Simulation summary

AM05 run on Sn2Ge5Si5 (space group P3m1), V_{Ge}⁰ defect (site 5 of 5), calculated in a cell of 36 atoms (remark: doubtful: the moment doesn't fit the electron count, so bands are partly filled on this k-mesh) finished: total spin magnetic moment of the cell = 0.667 μ_B, largest single-site spin moment (m_max) = 0.054 μ_B
LDA run on W2Mo2Te5Se3 (space group Cm), Sb_{Te} defect (site 5 of 5), x_Sb = 20% finished: theoretical HOMO-LUMO gap = 0.000 eV
PBE run on In (space group Cmce), (001) surface, 5.1 Å film (remark: doubtful: it includes the strain energy of another functional's geometry) finished: surface energy σ = 0.35 J m⁻²; vs lab value: In (phase not stated): mean surface energy = 0.674 J/m² (high temperature, printed temperature unit doubtful)
r²SCAN run on SrAlGe (space group P-6m2) finished: DOS within ~0.2 eV of E_F = 0.388 states/eV per atom, Fermi-surface average of v_F = 6.177 10⁵ m/s
LDA+SOC run on 3R-WS2 (space group R3m), sheet, 4 layers (remark: doubtful) finished: E_vac − E_VBM = 5.14 eV; vs lab value: WS2 (R3m): ionisation energy = 5.74 eV (film, 1 layer)
PBEsol run on Pb2SnCd2S5 (space group R3m), (11-20) surface, 6.0 Å film finished: E_vac − E_VBM = 4.70 eV
PBE+D3(BJ) run on TaMoS2Se2 (space group P-6m2), V_{S}⁰ defect, calculated in a cell of 24 atoms finished: average outward breathing displacement of the defect's nearest neighbours = 0.162 Å, displacement d_max of the most displaced host atom = 0.378 Å
LDA run on Ta2PdS6 (space group C2/m) finished: DOS within ~0.4 eV of E_F = 0.154 states/eV per atom
HSE06 run on Ga2AlAs3 (space group Cm), S substituting for As (site 5 of 6), 8.33% S finished: theoretical widest DOS gap near the Fermi level E_F = 1.045 eV, theoretical HOMO-LUMO gap = 0.000 eV
MACE-MPA-0 (machine-learned potential) run on MgCd3O4 (space group Amm2) finished: ΔH_f = -1.51 eV/atom
LDA run on MoAl5 (space group P-1), Zn substituting for Al (next to 9 Al and 3 Mo), 1 in 30 finished: DOS within ~0.4 eV of E_F = 0.215 states/eV per atom
MACE-MPA-0 (machine-learned potential) run on Fe4Ni3 (space group C2/m) (remark: without LO-TO splitting) finished: highest-frequency Γ mode without LO–TO splitting = 273 cm⁻¹
PBE run on 3R-niobium disulfide (remark: doubtful: it includes the strain energy of another functional's geometry) finished: ΔH_f = -1.11 eV/atom; vs lab value: NbS2 (phase not stated): formation enthalpy = -356 kJ/mol (298.15 K)
r²SCAN run on calcium carbide-II (space group C2/c) finished: lattice parameter a = 6.607 Å, length of lattice vector b = 4.170 Å, c lattice constant = 7.344 Å; vs lab value: a = 6.6, b = 4.19, c = 7.31 Å (83 K, on the paper's own axes)
HSE06 run on Sn2Si2SSe7 (space group P1) finished: theoretical E_g = 2.63 eV
PBEsol run on In3Al2P4Sb (space group Cm) finished: longitudinal acoustic velocity (polycrystalline average) = 5.085 km s⁻¹, transverse elastic wave velocity in the polycrystal = 2.789 km s⁻¹, Debye temperature from elastic constants = 317.5 K
PBEsol run on NiCu2Al (space group F-43m) finished: volume per atom = 11.6 Å^3/atom
MACE-MPA-0 (machine-learned potential) run on antifluorite potassium hexachloroplatinate, (111) face, film thickness 17.3 Å finished: surface energy σ = 0.06 J m⁻²
PBE run on B2 RuTi, (110) face, film thickness 4.4 Å finished: surface energy σ = 2.36 J m⁻²
r2SCAN+rVV10 run on Ga5InN6 (space group P3m1), Pb substituting for Ga (site 1 of 5), 1 in 15 (remark: doubtful: the moment doesn't fit the electron count, so bands are partly filled on this k-mesh) finished: theoretical HOMO-LUMO gap = 0.000 eV
PBE run on ordered Zr0.25Ti0.75N (space group Cmmm), O_{N} defect (next to 5 Ti and 1 Zr), 1 of 16 replaced finished: DOS within ~0.4 eV of E_F = 0.423 states/eV per atom
PBE+D3(BJ) run on TiNbW2S4Se4 (space group P-6m2), Sb_{Se} defect (site 1 of 2), x_Sb = 25% finished: lattice parameter a = 3.268 Å, c lattice constant = 24.95 Å, average bond length at the dopant site (3 nearest neighbors) = 2.905 Å, volume change per atom = 0.552 %
PBE run on InScO3 (space group C2/m), (001) surface, 6.6 Å film finished: E_vac − E_VBM = 6.42 eV
r²SCAN run on TaSi5C6 (space group P3m1), P_{C} defect (site 3 of 6), 1 of 24 replaced finished: DOS within ~0.4 eV of E_F = 0.154 states/eV per atom